TaPt (Pmma, #51)
functional: r²SCAN
volume: 16 Å³/atom

LiCu2Ge (Fm-3m, #225)
functional: PBEsol
volume: 12 Å³/atom
experimental value: volume 12.78 Å³/atom (diffraction)

Zn3Al2Te6 (C2, #5)
functional: r²SCAN+rVV10
volume: 30 Å³/atom

PbSi3Te4 (R3m, #160)
functional: r²SCAN+rVV10
volume: 29 Å³/atom

Hf4PdCu (Cmmm, #65)
functional: PBEsol
volume: 19 Å³/atom

Na4Fe(P3O9)2·2H2O (P-1)
functional: r²SCAN+U
volume: 13 Å³/atom

Zn8TeS7 (F-43m)
functional: HSE06
volume: 21 Å³/atom

Rh2InGe (P2_1/c, #14)
functional: r²SCAN+rVV10
volume: 17 Å³/atom